Crystal & Symmetry & System & Method & Result & lab value \\
\hline
GaBNP & P3m1 & at 5 GPa & DFT (PBE) & elastic constant C33 457.8 GPa; elastic constant C44 85.02 GPa & - \\
Co$_{3}$GeSnS$_{2}$ & #166 & no spin & DFT-LDA & density of states within about 0.4 eV of the Fermi level 0.581 states/eV per atom & - \\
Mg$_{2}$CdZnSe$_{4}$ & #99 & - & PBE+D2 & volume 21 Å³/atom & - \\
Cd$_{3}$ZnS$_{4}$ & #215 & at 3 GPa & PBEsol0 & theoretical smallest direct gap 2.980 eV & - \\
KLaHf2Se6 & P4/mmm & - & DFT (PBE) & volume 28 Å³/atom & - \\
Ba2PbGeF12 & C2/m & - & DFT (PBEsol) & theoretical smallest direct gap 3.436 eV & - \\
Cd$_{6}$S$_{2}$SeTe$_{3}$ & #8 & - & PBE0@PBE & theoretical smallest direct gap 2.074 eV & - \\
Li2FeSiO4 & Amm2 & - & MS2 & magnetic moment 0.0 μB/atom & - \\
Y$_{2}$InN$_{3}$ & #139 & - & DFT (PBEsol) & lattice constant a 3.404 Å; lattice constant c 14.29 Å; density 6.712 g/cm³; mean distance to the nearest neighbour 2.359 Å & - \\
pre-perovskite lead titanate & #87 & - & r2SCAN+rVV10 & volume 14 Å³/atom & volume 14.65 Å³/atom (293 K, diffraction) \\
SnGe & P63mc & - & LAK & energy relative to the I-4m2 structure -381.2 meV/atom & - \\
Cu$_{5}$Sn$_{3}$ & #187 & - & DFT (PBE) & density 8.032 g/cm³; mean distance to the nearest neighbour 2.618 Å; lattice constant a 4.362 Å; lattice constant c 8.453 Å; mean distance from the Sn site to its first shell of neighbours 2.859 Å & - \\